DFT results

Crystal; Symmetry; System; Method; Remark; Result; measured
(100) tetragonal WFe₂Ni surface; I4̄m2; slab thickness = 3.6 Å; SOGGA; -; magnetization M 1.29 μB per atom; -
tetragonal CsKPdH₂; I4mm; -; MACE-MPA-0 (machine-learned potential); -; frequency of the lowest Γ-point optical mode (negative values denote imaginary frequencies) 34.72 cm⁻¹; -
ScCoFeGe2; I-4m2; (100) surface, 5.8 Å film; DFT-PBEsol; -; "average nearest-neighbor distance 2.346 Å; film thickness t from the outermost nuclear positions 4.741 Å; separation of the closest pair of atoms 2.176 Å"; -
tetragonal CrTi₂Ge₂; P4/mbm; Ta-for-Ti substitution (Ta_{Ti}), 1 out of 12; DFT-PBEsol; -; density of states within about 0.4 eV of the Fermi energy 0.627 states/eV per atom; -
tetragonal MgPtIn; I4mm; -; BEEF-vdW; -; "density of states within about 0.2 eV of the Fermi energy 0.299 states/eV per atom; average electron speed at the Fermi level 8.846 10⁵ m/s"; -
(010) monoclinic TiMo₃ surface; P2₁/m; slab thickness = 8.8 Å; vdW-DF2; -; workfunction 4.71 eV; -
tetragonal Ag₂CuAl; P4mm; Ga-for-Al substitution (Ga_{Al}), 1 out of 8; DFT-HSE06; -; density of states within about 0.4 eV of the Fermi energy 0.218 states/eV per atom; -
MgY5Sc4; P4/mmm; -; DFT-PBEsol; -; mean atomic volume 27.1 A^3/atom; -
(101̄0) D019 Fe₃Ge surface; P6₃/mmc; slab thickness = 8.8 Å; DFT-PBEsol; -; workfunction 4.71 eV; -
cubic Rh₂CuGe; Fm3̄m; neutral Ge-site vacancy (V_{Ge}), 32-atom supercell; DFT-r2SCAN; -; "average outward displacement of the defect's nearest neighbors 0.033 Å; maximum host-atom displacement Δr_max 0.071 Å"; -
orthorhombic Pt₃Au; Pmmm; neutral Pt-site vacancy (V_{Pt}) (next to 4 Au and 8 Pt), 32-atom supercell; MS-B86bl; -; density of states within about 0.4 eV of the Fermi energy 1.249 states/eV per atom; -
(112̄0) trigonal LaNiO₆I surface; P312; slab thickness = 5.2 Å; DFT-HSE06; -; highest spin magnetic moment among all atomic sites 0.877 μ_B; -
rhombohedral Cd₄ZnS₄Te; R3m; -; HISS+SOC; -; theoretical energy band gap 0.54 eV; -
(010) monoclinic BaSrCrO₄ surface; P2₁/m; slab thickness = 8.7 Å; r2SCAN+rVV10; -; magnetization M 0.29 μB per atom; -
ilmenite lithium metaniobate; -; Zn-for-Nb substitution (Zn_{Nb}), 25% Zn-doped; DFT-HSE06; doubtful; theoretical widest band gap in the vicinity of the Fermi level 1.874 eV; undoped LiNbO3 (R3c): optical gap = 3.91 eV (UV absorption edge at an absorption coefficient of 20 cm-1)
rhombohedral CsCrTe₂; R3̄m; -; PBEsol+SOC; -; magnetization M 0.75 μB per atom; -